DFT results

r2SCAN+rVV10 run on B1 zinc selenide finished: V/N = 19 Å³/atom; vs lab value: ZnSe (F-43m): volume = 22.55 Å³/atom (diffraction)
r2SCAN run on Au2NbTa2 (I4/mmm) finished: V/N = 18 Å³/atom